1. Ni (Fm-3m): PBE elastic tensor component C12 157.0 GPa, elastic tensor component C44 127.5 GPa, largest single-site spin moment (m_max) 0.643 Bohr magnetons, Poisson's ratio (Hill) 0.295, longitudinal wave velocity of the polycrystalline aggregate 5.981 km s⁻¹, transverse sound velocity v_t of the polycrystalline aggregate 3.227 km s⁻¹; vs experiment: C12 = 147.3 GPa (fcc), C44 = 122 GPa (single crystal, 298 K, zero magnetic field), ordered moment = 0.6 μB (for Ni, reduced to saturation at 0 K), Poisson's ratio = 0.31 (polycrystal, 295 K), longitudinal speed of sound = 6.04 km/s (polycrystal, 295 K), transverse speed of sound = 2929 m/s (293 K, unmagnetised, soft)